First-principles data

At the DFT (r2SCAN) level, Rb2MgH4 [I4/mmm] (on the lattice of Cs2MgH4) shows a mean nearest-neighbour distance of 2.314 angstrom and an average of the 9 shortest interatomic distances from the Rb site of 3.042 angstrom.
According to HSEsol, GePb3C3Sn [Cm] has a density of states within about 0.4 eV of the Fermi energy of 0.040 states/eV per atom.
At the DD-PBE0 level, trigonal C1 N2 O2 Y2 [P-3m1] shows a theoretical Eg of 6.0 eV.
At the hybrid DFT (HSE06) level, rhombohedral Au1 Ga2 La1 [R-3m] shows a C13 of 47.45 GPa, a C33 of 96.89 GPa, a C44 of 48.00 GPa, a Hill-averaged Poisson ratio of 0.281, a speed of sound (longitudinal, polycrystalline) of 3.876 km/s and a speed of sound (shear waves, polycrystal) of 2.139 km/s.
According to rev-vdW-DF2, tetragonal Hf2 Ir1 [I4/mcm] has a density of states within about 0.2 eV of the Fermi energy of 0.890 states/eV per atom.
According to DFT (r2SCAN), LaPtIn3 [I4mm] (-1% biaxial strain in the (001) plane) has a cell volume per atom of 25 Å^3/atom.
As measured, unstrained YNbO4 (C2/c) has a band gap of 4.4 eV (transmittance). According to WC, YNbO4 [P2/c] (on the lattice of InNbO4) has a theoretical Eg^dir of 3.532 eV.
At the PET-MAD-S 1.6 (machine-learned potential) level, tetragonal Ba2 Se1 Te1 [P4/mmm] shows a ΔEf of -2.3 eV/atom.
When LaIr3B2 (P6/mmm) is measured, the band gap is 0 eV (a metal, no gap). According to PBEsol+SOC, LaIr3B2 [P6/mmm] has a theoretical Eg of 0.0 eV.
According to DFT (PBEsol), orthorhombic Fe1 Pt5 [Cmmm] has a min. optical phonon freq. at Γ (imag. as negative) of 99.07 cm^-1.
According to DFT (PBEsol), tetragonal Ag2 Ca1 Se2 [I4/mmm] (on the lattice of SrAg2Se2) has a median optical transition energy of 2.746 eV.
At the r2SCAN+SOC level, monoclinic As1 Bi2 P1 Sc4 [P2/m] (+5.4% shear strain between [010] and [001]) shows a density of states within about 0.2 eV of the Fermi energy of 0.259 states/eV per atom, a ΔE vs. the undeformed cell of 10.10 meV atom⁻¹ and a τ of 2.574 GPa.